## Li3Tl (Fm-3m)
MS1 results
electronic density of states near the Fermi level (within about 0.4 eV): 0.381 states/eV per atom

## yttrium scandate (Pnma), Y-site Nb, Nb doping level: 25%
r²SCANh results
calculated largest gap near EF: 3.168 eV
calculated gap between the highest occupied and lowest unoccupied levels: 1.857 eV
cell spin magnetic moment: 2 μB
largest local spin magnetic moment μ_spin: 1.174 μB
observed: YScO3 (amorphous): band gap 6.0 eV (film)

## Sb4Sc5Te (I4/mmm)
DFT (PBEsol) results
electronic density of states near the Fermi level (within about 0.4 eV): 0.310 states/eV per atom

## Ag3Cu4 (R3)
DFT (r2SCAN) results
electronic density of states near the Fermi level (within about 0.4 eV): 0.276 states/eV per atom

## Hf2MoRu (P4/mmm), (110) slab, 4.6-Å-thick slab
DFT (PBEsol) results
surface energy: 2.31 J/m^2

## AsHfOs (P31m), neutral Hf vacancy, simulation box of 27 atoms
hybrid DFT (HSE06) results
electronic density of states near the Fermi level (within about 0.4 eV): 0.259 states/eV per atom

## Ba3Nb2O9Sc (P-3m1)
hybrid DFT (HSE06) results
electronic density of states near the Fermi level (within about 0.4 eV): 0.195 states/eV per atom

## Ni3PtPd8Tl4 (I4/mmm)
PBEsol+DMFT results
largest local d moment surviving at long times in the paramagnet: 0.911 μB
max. d-shell μ_inst: 1.054 μB

## bixbyite indium oxide
DFT (r2SCAN) results
length of lattice vector a: 10.18 Å
observed: a = 10.14 Å (cubic)

## O8Ti3W (Pmm2), neutral O vacancy (site 4 of 6), simulation box of 24 atoms
r²SCAN+rVV10 results
cell spin magnetic moment: 0.000 μB
largest local spin magnetic moment μ_spin: 0.000 μB

## strontium metasilicate (R-3m)
rigid-ion Morse (force field) results
V/N: 11.4 A^3/atom
observed: SrSiO3 (C2/c): volume 14.87 Å³/atom (293 K, diffraction)

## GeNiTa (P-62m), neutral Ge vacancy (next to 3 Ni and 6 Ta), 27 atoms per supercell, pure elements as reference
r²SCAN-L results
remark: doubtful: it includes the strain energy of another functional's geometry
defect formation enthalpy ΔHf: 1.74 eV

## HgPbSSe (P3m1), Pb-site Ag, site fraction 1/9
BLYP results
remark: doubtful: it includes the strain energy of another functional's geometry
substitution energy: 1.55 eV

## Al3As3In2P2 (Imm2), neutral Al-on-P antisite (next to 4 Al), simulation box of 30 atoms
hybrid DFT (HSE06) results
calculated largest gap near EF: 0.862 eV
calculated gap between the highest occupied and lowest unoccupied levels: 0.000 eV

## haydeeite (Cl2Cu3H6MgO6), neutral Li at an interstitial site, 36 atoms per supercell, pure elements as reference
DFT (r2SCAN) results
defect formation enthalpy ΔHf: -1.49 eV

## La5Si2Te (Fmmm), neutral Te vacancy, 32 atoms per supercell, pure elements as reference
hybrid DFT (HSE06) results
remark: doubtful: it includes the strain energy of another functional's geometry
defect formation enthalpy ΔHf: 4.05 eV

## Ag2Au6Zn3 (C2/m), Ag-site Pt, site fraction 1/6
DFT (PBEsol) results
remark: doubtful
electronic density of states near the Fermi level (within about 0.4 eV): 0.263 states/eV per atom

## GeY2 (P31m), Ge-site Al (site 2 of 2), site fraction 1/9
hybrid DFT (HSE06) results
electronic density of states near the Fermi level (within about 0.4 eV): 0.883 states/eV per atom

## OsAl2 (I4/mmm), (110) surface, 8.9 Å film
DFT (r2SCAN) results
surface energy: 2.18 J/m^2

## CoGa2Hf6 (P-62m)
DFT (r2SCAN) results
electronic density of states near the Fermi level (within about 0.4 eV): 0.932 states/eV per atom

## Ti5Ru3 (P4/mmm), (110) surface, 6.5 Å film
DFT (r2SCAN) results
work function Φ: 4.38 eV

## Mo3S8Zr (Imm2)
DFT (LDA) results
electronic density of states near the Fermi level (within about 0.4 eV): 0.308 states/eV per atom

## NiYZn3 (P21/m), (010) slab, 8.0-Å-thick slab
hybrid DFT (HSE06) results
electronic density of states near the Fermi level (within about 0.2 eV): 0.406 states/eV per atom

## Ge3Te4, (001)-oriented film, ~12 Å thick, outermost Te replaced by Se
hybrid DFT (HSE06) results
work function Φ: 5.19 eV

## Ru3PtNi3Ge4 (P3m1)
AM05 results
electronic density of states near the Fermi level (within about 0.4 eV): 0.738 states/eV per atom

## SrO4Cl2 (Ccce), sheet, 2 layers
rev-vdW-DF2 results
remark: doubtful
hole effective mass (harmonic mean over directions): 3.036 m_0

## BFeNi (Ima2)
PET-OMat-S (machine-learned potential) results
V/N: 8.9 A^3/atom

## ZrNiCuAl (P-6m2)
BEEF-vdW results
electronic density of states near the Fermi level (within about 0.4 eV): 0.608 states/eV per atom

## Hf3Se6SnTe2 (Cm), atomically thin sheet, 2-layer slab
HSE06+D3(BJ) results
calculated band-gap energy: 0.00 eV

## CoIr2Ru (I4/mmm)
DFT (PBEsol) results
Debye characteristic temperature from elastic data: 490.5 K

## BeMg3Te4 (P-43m)
DFT (r2SCAN) results
V/N: 30.7 A^3/atom

## Ni4O8Sr (R-3m)
DFT (PBEsol) results
length of lattice vector a: 5.656 Å
unit-cell parameter c: 17.57 Å